First-principles data

compound, space group, system, theory, remark, result, lab value
monoclinic S3Zr, "P2_1/m, #11", strained +6.75% in shear between [001] and [010], HSE06+D3, -, computed direct band gap 2.010 eV; direction-averaged hole mass m_h (harmonic mean) 0.783 m_0; E(ε) − E(0) 3.029 meV per atom; tangential stress 0.643 GPa, "unstrained S3Zr (P21/m): hole mass 0.87 m_e (along b, nano-ARPES); unstrained S3Zr (ZrSe3 type, P21/m): smallest direct gap 2.57 eV (single crystal, E perpendicular to b, optical absorption)"
CdZnSSe, P63mc, +2% biaxial strain in the (10-10) plane, PET-OMAD-S+D3(BJ) (machine-learned potential), -, E(ε) − E(0) 5.308 meV per atom; avg. in-plane stress (+ = tension) 1.889 GPa, -
monoclinic SSe3TiW, "C2/m, #12", P = 0.5 GPa, r2SCAN+D3(BJ), -, a-axis lattice constant 25.95 angstrom; unit cell dimension b 3.312 angstrom; cell parameter along the c axis 5.825 angstrom; volumetric mass density 6.802 g cm⁻³; mean nearest-neighbor separation 2.482 angstrom; min. S–1NN distance 2.414 angstrom, -
cubic Br3KYb, "Pm-3m, #221", +1.5% (111) biaxial strain, HSE06+BSE, -, refractive index at λ = 589 nm from the Bethe–Salpeter equation 1.875, -
C18H14O2Se2, P-1, "+1.5% biaxial strain in the (010) plane, other dimensions held", r2SCAN+rVV10+SOC, -, computed direct band gap 1.137 eV, -
tetragonal AlMnNi2, "P4/mmm, #123", -, vdW-DF2, -, magnetic moment per atom 1.1 Bohr magnetons per atom, -
tetragonal GeSeU, "I4/mmm, #139", "+1.5% [001] uniaxial strain, lateral dimensions fixed", r²SCAN, -, D(E) averaged from about 0.2 eV below to about 0.2 eV above E_F 1.897 states/eV per atom; spin polarisation in the vicinity of the Fermi level 90.98 %; maximum atom-resolved spin moment 2.079 μB, "unstrained GeSeU (UGeTe type, I4/mmm): ordered moment 0.3 μB (for U)"
monoclinic Cu4PtRh3, "P2/m, #10", P = 8 GPa, r²SCAN, -, distance from copper to the furthest atom in its first coordination sphere 2.671 angstrom; volume change -3.386 %, -
trigonal AsHMgRa, "P3m1, #156", -, GGA-PBEsol, -, bulk modulus 40 GPa, -
hexagonal KSe2V, "P6_3/mmc, #194", -, SG4, doubtful, mean clamped-ion dielectric constant 14.73; static refractive index n(0) averaged over directions 3.838, -
triclinic C6H8Al2O4, "P-1, #2", -, HSE06+BSE, -, lowest direct exciton binding energy 1.372 eV; lowest optically allowed excitonic transition energy 2.953 eV; refractive index at λ = 589 nm from the Bethe–Salpeter equation 1.891, -
Fe14MnCo, I4/mmm, -, GGA-PBEsol, -, computed E_gap 0.0 eV, -